According to DFT-HSE06, YSc4GaN6 [P3m1] (on the lattice of YSc4InN6) has a bulk modulus B0 of 172 GPa.

At the HISS level, hexagonal MnNiSi (pressurized to 1.5 GPa) shows a magnetic moment of 1.36 Bohr magnetons per atom. When MnNiSi (Pnma) at ambient pressure is measured, the net moment is 0.873 μB/atom.

According to HISS, MnFeRhGe [F-43m] (remark: doubtful: the run may have ended in a false, metastable or unconverged electronic or spin state) has a density of electronic states g(E) within roughly 0.2 eV on either side of the Fermi level of 0.741 states/eV per atom, a spin polarisation of the electronic states near the Fermi level of -57.02 % and a maximum atom-resolved spin moment of 4.107 μ_B.

According to DFT-PBEsol, TiCo2PdSi5 [P3m1] has an E_form of -0.54 eV atom⁻¹.

At the DFT (LDA) level, Ga4NP3 [P3m1] shows a mean atomic volume of 17.8 Å3/atom.

At the DFT-PBEsol level, SrV2O4 [Cmcm] (at the lattice parameters of CaV2O4) shows a density of electronic states g(E) within roughly 0.4 eV on either side of the Fermi level of 0.472 states/eV per atom, a polycrystalline shear modulus in the Voigt-Reuss-Hill approximation of 135.1 GPa, an E_VRH of 345.8 GPa, a νH of 0.280, an aggregate compressional wave velocity VP of 8.530 km s⁻¹ and an isotropic aggregate VS of 4.713 km s⁻¹.

At the DFT-r2SCAN level, Mn4Fe4Co [I4/mmm] shows a density of electronic states g(E) within roughly 0.2 eV on either side of the Fermi level of 0.762 states/eV per atom, a spin polarisation of the electronic states near the Fermi level of 50.59 % and a maximum atom-resolved spin moment of 2.196 μ_B.

At the DFT-HSE06 level, Ta8Co2AlGa [P422] shows a density of electronic states g(E) within roughly 0.4 eV on either side of the Fermi level of 0.565 states/eV per atom.

At the rev-vdW-DF2 level, SbAs3Se6 [P2_1/m] (uniaxially strained by +1.6% along [100], zero transverse strain) shows a computed smallest valence-to-conduction band gap at the same k-point of 0.637 eV.

According to BLYP, VCrB2 [Amm2] (+2.25% biaxial (001) strain at constant perpendicular cell length) has a density of electronic states g(E) within roughly 0.2 eV on either side of the Fermi level of 0.599 states/eV per atom and a mean Fermi velocity ⟨vF⟩ of 3.296 10⁵ m/s.

At the DFT-PBEsol level, Au2CuPbS4 [I-42m] (remark: without LO-TO splitting) shows a top zone-centre optical mode of 304 cm-1.

At the r2SCAN+D3(BJ)+SOC level, Ba2Nb5O9 [P4/mmm] (biaxially strained by +0.75% in the (100) plane) shows a mean atomic volume of 13.4 Å3/atom. When unstrained Ba2Nb5O9 (P4/mmm) is measured, the volume is 13.29 Å³/atom (diffraction).